First-principles data

Q: What does PET-MAD-S 1.6 (machine-learned potential) give for ScBi2O4Br in P4/mmm?
A: The bulk modulus is 79 GPa.

Task: estimate the PET-OMat-S (machine-learned potential) result for CuCaGeSi₂ in I4mm.
Answer: bulk modulus 74 GPa

Q: What does HSE06 give for W₂TaZrSi₂ in Fmm2?
A: The bulk modulus is 232 GPa.

Q: What does r²SCAN give for marcasite-type iron diselenide (at p = 2 GPa)?
A: The bulk modulus is 135 GPa.
As measured, FeSe2 (marcasite-type orthorhombic, Pnnm) at ambient pressure has a bulk modulus of 121.6 GPa (single crystal, 300 K, single-crystal X-ray microdiffraction in diamond anvil cell).

Q: What does HSE06 give for AuNbZr₂ in P4/mmm?
A: The bulk modulus is 130 GPa.

Task: estimate the HSE06 result for MoTaNb₂ in Fm3̄m.
Answer: bulk modulus 211 GPa

Q: What does PET-OMat-S+D3(BJ) (machine-learned potential) give for SnPtS4 in P-3m1?
A: The bulk modulus is 45 GPa.

Task: estimate the PBEsol result for AlCuPtIr in F4̄3m.
Answer: bulk modulus 237 GPa